orthorhombic CaSi6N8 (Imm2, #44)
functional: GGA-PBE
hole effective mass (harmonic mean over directions): 1.542 m_0

monoclinic Cd6Mg2S3Se5 (Cm, #8), +1% biaxial strain parallel to (001)
functional: MACE-MPA-0 (machine-learned potential)
strain energy: 1.046 meV atom⁻¹
average in-plane stress (tensile positive): 0.597 GPa

monoclinic SnPb4S2Te3 (C2/m, #12), +0.5% biaxial strain parallel to (001)
functional: GGA-PBEsol
theoretical band gap: 0.00 eV

NbW2Mo2 (Fmm2)
functional: GGA-PBEsol
volume: 15.9 Å3/atom

Cs2AuTlI6 (P4/mmm)
functional: DFT-LDA
theoretical band gap: 0.00 eV

monoclinic manganese dibromide (MnBr2) (C2/m, #12), -0.8% biaxial strain parallel to (001)
functional: DFT-LDA
remark: doubtful
electron effective mass: 1.92 m_0

G-phase Co16Nb6Si7
functional: GGA-PBE
volume: 12.1 Å3/atom

kyanite (Al2SiO5)
functional: GGA-PBEsol
unit cell dimension a: 5.587 Å
b-axis length: 7.143 Å
lattice parameter c: 7.877 Å
ρ: 3.636 g/cm³
⟨d_NN⟩: 1.725 Å
shortest interatomic distance involving Al: 1.825 Å
experiment: a = 7.126, b = 7.852, c = 5.572 Å (single crystal, single-crystal X-ray diffraction, on the paper's own axes), density = 3.63 g/cm³ (kyanite, mineral specific gravity)

rock-salt TiN (Fm-3m), +3% uniaxial strain along [001], other dimensions held
functional: GGA-PBEsol
⟨d_NN⟩: 2.102 Å
smallest first-neighbour distance of titanium: 2.102 Å
maximum distance from Ti to its first-shell neighbors: 2.165 Å

tetragonal Ni2KSe2 (I4/mmm, #139), +1% biaxial strain parallel to (001)
functional: PET-MAD-S 1.6 (machine-learned potential)
volume: 20.2 Å3/atom
experiment: unstrained Ni2KSe2 (I4/mmm): volume = 20.49 Å³/atom (300 K, diffraction)

tetragonal Al5CuNi4 (P4/m, #83)
functional: WC
remark: doubtful: the average over energy may be far from the value at the Fermi level itself, and can even change the other way
N(E) within ~0.2 eV of E_F: 0.349 states/eV per atom

tetragonal molybdenum monoarsenide (MoAs) (I41md, #109), +1% biaxial strain parallel to (001)
functional: GGA-PBE
theoretical band gap: 0.00 eV

monoclinic copper(I) chromite (CuCrO2) (C2/m, #12)
functional: LDA+U
maximum spin magnetic moment on a single atom: 2.842 Bohr magnetons
experiment: CuCrO2 (R-3m): ordered moment = 2.8 μB (single crystal, for Cr, 5 K, neutron diffraction)

monoclinic ZrAl2BaO6 (P21/m, #11), P = 6 GPa
functional: HSE06@PBE
theoretical band gap: 4.05 eV

hexagonal Cu5Nb (P6322, #182)
functional: PET-MAD-S 1.6 (machine-learned potential)
bulk elastic modulus: 155 GPa

tetragonal Co2TiZrSb2 (P-4m2, #115)
functional: GGA-PBEsol
Debye temperature (elastic): 410.6 K

trigonal OsPbPAs (P3m1, #156)
functional: GGA-PBE
formation energy: 0.24 eV atom⁻¹

C49 hafnium disilicide (Cmcm, #63)
functional: vdW-DF
formation energy: -0.40 eV atom⁻¹

rhombohedral Au3Rb3Sb2 (R-3m, #166)
functional: TASK
theoretical band gap: 2.14 eV

hexagonal HfTa2N3 (P-6m2, #187), in the Ta2NbN3 lattice
functional: GGA-PBEsol
⟨d_NN⟩: 2.204 Å
average Hf-site bond length (6 nearest neighbors): 2.241 Å

monoclinic Y2GeSiO7 (Cm, #8)
functional: SevenNet-l3i5 (machine-learned potential)
G_VRH: 50.78 GPa
VRH Young's modulus: 134.6 GPa
Poisson's ratio (Voigt–Reuss–Hill average): 0.326
polycrystalline longitudinal elastic wave velocity v_l: 6.825 km/s
polycrystalline transverse sound velocity: 3.470 km/s
Debye temperature (elastic): 480.6 K

trigonal Ti2ZrN3 (P-3m1, #164), +1.5% [0001] uniaxial strain
functional: GGA-PBE
mean strain normal to the load axis: -0.435 %

trigonal Ge3C (P3m1, #156)
functional: DFT-LDA
N(E) within ~0.2 eV of E_F: 0.149 states/eV per atom

tetragonal HfZrO4 (I-4m2, #119)
functional: r2SCAN+rVV10
volume: 14.0 Å3/atom

MoWTe4, sheet
functional: GGA-PBE
theoretical lowest direct band-gap energy E_dir: 1.177 eV

Cr2VAs2I2 (C2/m), -1% biaxial strain in the (001) plane
functional: GGA-PBEsol
maximum distance from As to its first-shell neighbors: 2.484 Å
strain perpendicular to the (001) plane: 0.902 %

brookite TiO2 (Pbca), +0.8% biaxial strain in the (010) plane
functional: Buckingham (force field)
strain energy: 0.809 meV atom⁻¹
average in-plane stress (tensile positive): 1.540 GPa

tetragonal TlCr2 (I4/mmm, #139)
functional: SevenNet-l3i5 (machine-learned potential)
formation energy: 0.53 eV atom⁻¹

PdCo2Si6 (Immm)
functional: LAK
N(E) within ~0.2 eV of E_F: 0.251 states/eV per atom

high-temperature clinoenstatite (MgSiO3) (C2/c), +1% biaxial strain in the (010) plane
functional: PBE+D3(BJ)
theoretical lowest direct band-gap energy E_dir: 4.632 eV
experiment: unstrained MgSiO3 (enstatite, Pbca): band gap = 8.8 eV (300 K, normal-incidence specular reflectance)

ilmenite-type LiNbO3 (R-3)
functional: SevenNet-0 (machine-learned potential)
relative total energy (C2/m phase taken as zero): -30.93 meV atom⁻¹

aluminium monosulfide (AlS), sheet, in the GaS lattice
functional: SCAN
electron affinity: 3.85 eV